Computed values

Formula; Symmetry; Case; experiment; Method; Remark; Result
ordered W₀.₆Mo₀.₄; C2/m; -; -; DFT-PBEsol; -; volume 15.5 Å³/atom
wurtzite mercury sulfide(10-10) surface; -; 3.6 Å thin film; -; DFT-PBEsol; -; E_vac − E_CBM 4.48 eV
Hf₂Si₃C₅; P3m1; phosphorus atom occupying a carbon lattice site (P_C) (site 5 of 5), 1 out of 15; -; AM05; doubtful: the moment doesn't fit the electron count, so bands are partly filled on this k-mesh; "calculated width of the largest electronic gap close to EF 0.920 eV; calculated E_gap (HOMO-LUMO) 0.000 eV"
CoZn(10-10) surface; P6/mmm; 7.1 Å thin film; -; revPBE; -; work function φ 4.17 eV
rock-salt GaN; Fm-3m; (001) surface, 12.7 Å film; GaN (P63mc): electron affinity = 4.1 eV (n-type); HSE06@PBE; -; E_vac − E_CBM 4.17 eV
HfGeSi₄N₈; P1; -; -; GFN1-xTB (tight binding); -; "modulus of rigidity (Hill average) 54.13 GPa; Young's modulus (Voigt–Reuss–Hill average) 147.1 GPa; highest Γ-point phonon frequency of the simulation cell 891.0 cm^-1; νH 0.359; polycrystalline longitudinal sound velocity 7.009 km s⁻¹; polycrystalline shear wave velocity 3.290 km s⁻¹"
RuCoZnGe; F-43m; -; -; DFT-PBEsol; -; "length of lattice vector a 5.824 angstrom; volumetric mass density 10.02 g/cm3; mean NN distance 2.522 angstrom; shortest interatomic distance 2.522 angstrom"
ordered YSc₂Al₀.₅Ga₀.₅N₄; P1; -; -; DFT (r2SCAN); -; "volumetric mass density 4.988 g/cm3; mean NN distance 2.145 angstrom; length of lattice vector a 5.502 angstrom; b lattice parameter 6.359 angstrom; lattice parameter c 6.515 angstrom; Al–neighbour distance averaged over the 5 closest atoms 2.107 angstrom"
BaSrIn₂O₅; Cc; neutral barium antisite on the strontium site (Ba_Sr), 36-atom host supercell; -; DFT-PBE; -; "average displacement of first-nearest-neighbor atoms away from the defect site 0.082 angstrom; largest host-atom relaxation distance 0.202 angstrom"
alpha-germanium nitride; -; neutral germanium monovacancy (V_Ge) (site 2 of 2), 28-atom host supercell; -; DFT-PBEsol; -; total magnetic moment per cell 4 μ_B
ordered Sn₀.₂₅Ge₀.₇₅; R3m; -; -; DFT-PBE; -; ΔEf 0.04 eV per atom
AlCu; R-3m; platinum atom occupying a copper lattice site (Pt_Cu), 1 out of 16; -; DFT-PBEsol; -; "length of lattice vector a 2.755 angstrom; lattice parameter c 12.23 angstrom; avg. dopant–NN distance (12 neighbors) 2.694 angstrom; ΔV/V (per-atom volumes) 0.456 %"
Li₄H₃O₃Br; P2₁/m; -; volume = 12.19 Å³/atom (diffraction); DFT-PBE; -; volume 12.4 Å³/atom
NbW₂MoSi₈; Cmmm; -; -; PET-OMat-S (machine-learned potential); -; minimum optical phonon frequency ω_min at the Γ point (imaginary modes negative) 107.5 cm^-1
Ga4AlP2As3; R3m; -; -; DFT (LDA); -; "polycrystalline shear wave velocity 3.219 km s⁻¹; Debye temperature from elastic wave velocities 384.5 K"
ordered In₀.₂₅Ga₀.₂₅Al₀.₅P₀.₇₅As₀.₂₅; Cm; -; -; DFT-PBE; -; "Ga–neighbour distance averaged over the 4 closest atoms 2.407 angstrom; In–neighbour distance averaged over the 4 closest atoms 2.572 angstrom"
WMoN(110) surface; I4₁md; 7.5 Å thin film; -; DFT (LDA); -; N(E) within ~0.2 eV of EF 0.623 states/eV per atom
ordered Ge₀.₂₅Si₀.₇₅C; P3m1; boron atom occupying a carbon lattice site (B_C) (site 4 of 4), 1 out of 16; -; LAK; doubtful: it includes the strain energy of another functional's geometry; substitution energy 2.30 eV
TiNbRu₂; Fm-3m; -; -; PET-MAD-S 1.6 (machine-learned potential); -; volume 15.4 Å³/atom
rhombohedral SbI3; R-3; sheet, 2 layers; -; DFT (LDA); -; conduction-band effective mass 0.38 mₑ
zinc-blende MgSe; F-43m; (110) surface, 6.3 Å film; -; DFT-PBEsol; -; E_vac − E_CBM 3.36 eV
ordered PdTeSe₀.₅S₀.₅; P3m1; nitrogen atom occupying a selenium lattice site (N_Se) (site 2 of 2), 1 out of 6; -; SevenNet-0 (machine-learned potential); doubtful: it includes the strain energy of another functional's geometry; substitution energy 3.89 eV
C40 niobium disilicide(0001) surface; P6₂22; 4.4 Å thin film; -; DFT-PBE; -; N(E) within ~0.2 eV of EF 0.616 states/eV per atom
Hf₂S₃O(001) surface; P2₁; 6.6 Å thin film; -; HSE06@PBE; -; VBM depth below vacuum 6.48 eV
MgPtO₂; R-3m; lithium atom occupying a platinum lattice site (Li_Pt), 1 out of 7; -; DFT-PBE; -; N(E) within ~0.4 eV of EF 0.697 states/eV per atom
ordered Sc₀.₈In₀.₂N(110) surface; I4/mmm; 4.5 Å thin film; -; DFT (r2SCAN); -; E_vac − E_CBM 2.39 eV
CoAgSb2; P-3m1; (10-10) surface, 3.5 Å film; -; DFT (LDA); -; N(E) within ~0.2 eV of EF 1.150 states/eV per atom
Ti₂NbVN₄; Pmmm; -; -; r2SCAN+rVV10; -; N(E) within ~0.4 eV of EF 0.554 states/eV per atom
TiAl (titanium aluminide); P4/nmm; (100) facet, 7.0 Å thin film; -; DFT-PBEsol; -; specific surface energy 1.81 J/m2
CdSb; Pbca; (010) surface, 12.4 Å film; -; DFT-PBEsol; -; specific surface energy 0.39 J/m2
ordered GaP₀.₆As₀.₄(11-20) surface; R3m; 5.9 Å thin film; -; DFT (r2SCAN); -; E_vac − E_CBM 4.87 eV
L12 Ag₃Au; -; -; -; PW91; -; ΔEf -0.05 eV per atom